First-principles data

ordered Si0.5Ge0.5 (space group P4322), uniaxially strained by +2.4% along [001] by PBEsol on HSE06 bands + SOC (remark: doubtful) → orientation-averaged electron mobility at room temperature 843.8 cm² V⁻¹ s⁻¹, longitudinal electron mobility (parallel to stress, 300 K) 1285 cm² V⁻¹ s⁻¹, electron mobility μ_e at room temperature averaged over directions normal to the stress axis 623.4 cm² V⁻¹ s⁻¹, hole mobility μ_h at room temperature (averaged over directions) 2373 cm² V⁻¹ s⁻¹, μ_p (∥ stress, 300 K) 1903 cm² V⁻¹ s⁻¹, mean hole mobility transverse to the applied stress at room temperature 2608 cm² V⁻¹ s⁻¹
strontium monotelluride (space group P63/mmc), uniaxially strained by +2.4% along [11-20] by PBEsol on HSE06 bands + SOC → orientation-averaged electron mobility at room temperature 49.76 cm² V⁻¹ s⁻¹, longitudinal electron mobility (parallel to stress, 300 K) 72.75 cm² V⁻¹ s⁻¹, electron mobility μ_e at room temperature averaged over directions normal to the stress axis 38.27 cm² V⁻¹ s⁻¹, hole mobility μ_h at room temperature (averaged over directions) 57.12 cm² V⁻¹ s⁻¹, μ_p (∥ stress, 300 K) 53.76 cm² V⁻¹ s⁻¹, mean hole mobility transverse to the applied stress at room temperature 58.81 cm² V⁻¹ s⁻¹
InAl2P2As (space group I-4m2) by PBEsol on HSE06 bands + SOC → orientation-averaged electron mobility at room temperature 334.4 cm² V⁻¹ s⁻¹, 300 K electron mobility parallel to the basal plane 307.7 cm² V⁻¹ s⁻¹, electron mobility parallel to c at room temperature 387.8 cm² V⁻¹ s⁻¹, hole mobility μ_h at room temperature (averaged over directions) 220.6 cm² V⁻¹ s⁻¹, hole mobility in the ab plane at room temperature 240.3 cm² V⁻¹ s⁻¹, hole mobility along the c axis at room temperature 181.2 cm² V⁻¹ s⁻¹
wurtzite boron nitride, uniaxially strained by +1.2% along [11-20] by PBEsol on HSE06 bands + SOC → orientation-averaged electron mobility at room temperature 2380 cm² V⁻¹ s⁻¹, longitudinal electron mobility (parallel to stress, 300 K) 2162 cm² V⁻¹ s⁻¹, electron mobility μ_e at room temperature averaged over directions normal to the stress axis 2489 cm² V⁻¹ s⁻¹, hole mobility μ_h at room temperature (averaged over directions) 659.6 cm² V⁻¹ s⁻¹, μ_p (∥ stress, 300 K) 479.4 cm² V⁻¹ s⁻¹, mean hole mobility transverse to the applied stress at room temperature 749.7 cm² V⁻¹ s⁻¹ [measured: BN (cubic, F-43m): hole mobility 500 cm²/(V s) (5e+18 carriers per cm³, Hall mobility, p-type); unstrained BN (F-43m): electron mobility 825 cm²/(V s) (295 K, Hall mobility, Hall effect)]
ordered Sc0.5In0.5YN2 (space group C2/m) by PBEsol on HSE06 bands + SOC → orientation-averaged electron mobility at room temperature 277.9 cm² V⁻¹ s⁻¹, hole mobility μ_h at room temperature (averaged over directions) 76.70 cm² V⁻¹ s⁻¹
InScZnO4 (space group R3m) by PBEsol on HSE06 bands + SOC → orientation-averaged electron mobility at room temperature 216.1 cm² V⁻¹ s⁻¹, 300 K electron mobility parallel to the basal plane 228.1 cm² V⁻¹ s⁻¹, electron mobility parallel to c at room temperature 192.1 cm² V⁻¹ s⁻¹
tungstenite (tungsten(IV) sulfide) (space group P63/mmc) by PBEsol on HSE06 bands + SOC → orientation-averaged electron mobility at room temperature 211.3 cm² V⁻¹ s⁻¹, 300 K electron mobility parallel to the basal plane 212.5 cm² V⁻¹ s⁻¹, electron mobility parallel to c at room temperature 208.7 cm² V⁻¹ s⁻¹, hole mobility μ_h at room temperature (averaged over directions) 867.6 cm² V⁻¹ s⁻¹, hole mobility in the ab plane at room temperature 999.1 cm² V⁻¹ s⁻¹, hole mobility along the c axis at room temperature 604.5 cm² V⁻¹ s⁻¹
ordered Ga0.5Al0.5N (space group Pmmn), (100)-plane biaxial strain: -3% by PBEsol on HSE06 bands + SOC → orientation-averaged electron mobility at room temperature 574.5 cm² V⁻¹ s⁻¹, average in-plane electron mobility at room temperature (strain plane) 532.0 cm² V⁻¹ s⁻¹, electron mobility perpendicular to the strained plane at room temperature 659.6 cm² V⁻¹ s⁻¹, hole mobility μ_h at room temperature (averaged over directions) 76.94 cm² V⁻¹ s⁻¹, average μ_h in the strain plane at room temperature 106.7 cm² V⁻¹ s⁻¹, p-type carrier mobility at room temperature, perpendicular to the plane of applied strain 17.34 cm² V⁻¹ s⁻¹ [measured: Ga0.5Al0.5N (alloy, P63mc): electron mobility 33.6 cm²/(V s) (film, doped, 1.4e+18 carriers per cm³, 295 K, Hall mobility, van der Pauw Hall effect); Ga0.5Al0.5N (alloy, wurtzite, P63mc): hole mobility 2.7 cm²/(V s) (film, 2.2e+17 carriers per cm³, p-type, Mg-doped, on AlN/sapphire template)]
MgScNO (space group P4/mmm) by PBEsol on HSE06 bands + SOC (remark: doubtful) → orientation-averaged electron mobility at room temperature 470.9 cm² V⁻¹ s⁻¹, 300 K electron mobility parallel to the basal plane 683.4 cm² V⁻¹ s⁻¹, electron mobility parallel to c at room temperature 45.85 cm² V⁻¹ s⁻¹, hole mobility along the c axis at room temperature 38.52 cm² V⁻¹ s⁻¹
Ga2BP3 (space group P3m1) by PBEsol on HSE06 bands + SOC → orientation-averaged electron mobility at room temperature 168.6 cm² V⁻¹ s⁻¹, 300 K electron mobility parallel to the basal plane 181.2 cm² V⁻¹ s⁻¹, electron mobility parallel to c at room temperature 143.5 cm² V⁻¹ s⁻¹, longitudinal electron mobility (parallel to stress, 300 K) 143.5 cm² V⁻¹ s⁻¹, electron mobility μ_e at room temperature averaged over directions normal to the stress axis 181.2 cm² V⁻¹ s⁻¹, hole mobility μ_h at room temperature (averaged over directions) 474.4 cm² V⁻¹ s⁻¹
Ba2AuSb (space group Fm-3m) by PBEsol on HSE06 bands + SOC → orientation-averaged electron mobility at room temperature 335.6 cm² V⁻¹ s⁻¹, hole mobility μ_h at room temperature (averaged over directions) 132.7 cm² V⁻¹ s⁻¹
HgZn2S3 (space group R3m) by PBEsol on HSE06 bands + SOC → orientation-averaged electron mobility at room temperature 384.7 cm² V⁻¹ s⁻¹, 300 K electron mobility parallel to the basal plane 354.7 cm² V⁻¹ s⁻¹, electron mobility parallel to c at room temperature 444.7 cm² V⁻¹ s⁻¹, hole mobility μ_h at room temperature (averaged over directions) 15.29 cm² V⁻¹ s⁻¹, hole mobility in the ab plane at room temperature 20.84 cm² V⁻¹ s⁻¹, hole mobility along the c axis at room temperature 4.200 cm² V⁻¹ s⁻¹